DFT results

PBEsol gives the (11-20) surface of TaVC (space group P3m1) (6.1 Å film) a work function φ of 3.67 eV.
PBE0@PBE gives a slab model of the (10-10) surface of InN (roughly 12 angstroms thick) a calculated lowest direct band-gap energy E_dir of 1.235 eV.
LDA predicts that the (001) surface plane of B1 TaC (4.4 Å thick film) (remark: doubtful: it includes the strain energy of another functional's geometry) has a surface energy of 2.18 J m-2. Measurements on TaC (phase not stated) find a mean surface energy of 1.29 J/m² (1373 K).
HSE06@PBE gives the (110) surface plane of Na2S (space group Fm-3m, #225) (15.8 Å thick film) a calculated energy band gap of 3.34 eV.
PBE+D3(BJ) predicts that a tin atom occupying an aluminum lattice site (site 3 of 4) in ordered AlTe0.25Se0.25S0.5 (space group P3m1, #156) (1 of 16 replaced) has a substitution energy of 1.62 eV.
rVV10 gives the (110) surface plane of Mo2Cr (space group I4/mmm, #139) (6.5 Å thick film) (remark: doubtful: it includes the strain energy of another functional's geometry) a surface energy of 3.08 J m-2.
PET-OMat-S (machine-learned potential) predicts that Ga5P2NAs2 (space group Pm, #6) has a B_0 of 74 GPa.
PBEsol predicts that a gallium atom occupying a silicon lattice site (site 4 of 5) in ordered Ge0.5Si2.5N4 (space group Pm, #6) (1 of 10 replaced) (remark: doubtful: the moment doesn't fit the electron count, so bands are partly filled on this k-mesh) has a cell spin magnetic moment of 0.667 μ_B and a largest atomic spin magnetic moment of 0.128 μ_B.
PBE+D4 gives the (11-20) surface plane of ordered In0.5Ga0.5N (space group P3m1, #156) (6.7 Å thick film) (remark: doubtful: it includes the strain energy of another functional's geometry) a surface energy of 1.61 J m-2.
PBE gives the (11-20) surface plane of ordered Al0.5In0.5N (space group R-3m, #166) (7.6 Å thick film) a calculated energy band gap of 0.00 eV. In experiments on Al0.5In0.5N (alloy, wurtzite, P63mc), the optical gap is 2.56 eV (film, sputtered on sapphire, degenerate n-type 10^20-10^21 cm-3, Burstein-Moss shifted).
MACE-MPA-0 (machine-learned potential) gives Mg2Ag5 (space group C2/m) a Voigt–Reuss–Hill shear modulus of 24.52 GPa, a Young's modulus E in the Hill approximation of 65.82 GPa, a Poisson's ratio (Voigt–Reuss–Hill average) of 0.342, a longitudinal sound speed in the polycrystalline material of 3.651 km s⁻¹, a polycrystalline shear wave velocity of 1.788 km s⁻¹ and a θ_D from elastic constants of 227.3 K.
LDA predicts that a 2D slab of Sn3SSe5 (space group Cm, #8) (4-layer) (remark: doubtful) has an EA of 5.49 eV.
HSE06 gives the (010) surface of Mg2CdHg2S2Te3 (space group Cm) (6.5 Å film) an EA of 3.50 eV.
PBEsol gives ordered GaP0.25As0.75 (space group Amm2, #38) a unit-cell edge length a of 3.966 Å, a b of 7.927 Å and a c of 11.20 Å.
r²SCAN+rVV10 predicts that a nitrogen atom occupying an oxygen lattice site in rutile-type RuO2 (1 of 16 replaced) (remark: doubtful: it includes the strain energy of another functional's geometry) has a substitution energy of 2.58 eV.
PBE gives an oxygen atom occupying a nitrogen lattice site (site 4 of 4) in ordered W0.125Mo0.875N (space group P2/m, #10) (with 6.25% oxygen) a DOS within ~0.4 eV of E_F of 0.474 states/eV per atom.
PBEsol gives a neutral Cr-on-Au antisite in AuCrS2 (space group R-3m) (32-atom cell, from the pure elements) an E_f of 0.82 eV.
MACE-MPA-0 (machine-learned potential) predicts that the (11-20) surface plane of PtNiTe2 (space group R3m, #160) (5.8 Å thick film) has a surface energy of 0.45 J m-2.
EAM (force field) predicts that the (101) surface plane of MoNi (space group P4/nmm, #129) (10.9 Å thick film) has a surface energy of 2.08 J m-2.
r2SCAN gives a neutral hafnium vacancy in orthorhombic perovskite SrHfO3 (space group Pnma, #62) (40-atom supercell) a cell spin magnetic moment of 4 μ_B and a largest atomic spin magnetic moment of 0.678 μ_B.
LDA predicts that TiMoN (space group I41md) (remark: doubtful: it includes the strain energy of another functional's geometry) has an E_form of -1.13 eV atom⁻¹.
PBEsol predicts that a neutral tungsten-on-tantalum antisite (site 2 of 2) in Ta2WC3 (space group P2_1/m, #11) (24-atom host supercell, chemical potentials taken from the elemental phases) has an E_f of 1.72 eV.
PBEsol predicts that Mn2SbPSe6 (space group R3, #146) has a net magnetic moment μ of 0.80 μB per atom.
PET-OMat-S (machine-learned potential) gives a neutral P vacancy (site 3 of 3) in Ta2Nb2AsP3 (space group Cm) (24-atom cell, from the pure elements) an E_f of 4.36 eV.
HSE06@PBE predicts that ZnHg5Te6 (space group P1, #1) has a calculated energy band gap of 0.75 eV.
PBEsol gives ordered Ge0.75Sn0.25 (space group C2/m, #12) a DOS within ~0.4 eV of E_F of 0.127 states/eV per atom.
MACE-MPA-0 (machine-learned potential) predicts that the (010) surface plane of orthorhombic FeTe2 (9.4 Å thick film) has a surface energy of 0.54 J m-2.
PBEsol predicts that the (010) surface plane of LaSbO4 (space group Pbcn, #60) (6.5 Å thick film) has a surface energy of 0.96 J m-2.
PW91 predicts that As substituting for S in a sheet of MoSSe (14.3% As) (remark: doubtful) has a work function φ of 5.29 eV.
PBEsol gives the (11-20) surface plane of ordered Ta0.5Nb0.5N (space group P-6m2, #187) (8.9 Å thick film) a surface energy of 2.87 J m-2.
PBEsol gives HgSn3 (space group P6_3/mmc, #194) a unit-cell edge length a of 6.553 Å, a c of 5.496 Å, a ρ of 9.046 g/cm3, a mean nearest-neighbour distance of 3.269 Å and a separation of the closest pair of atoms of 3.266 Å.
AM05 predicts that B1 HfN has a volume per atom of 11.3 Å³/atom. In experiments on HfN (Fm-3m), the volume is 11.53 Å³/atom (diffraction).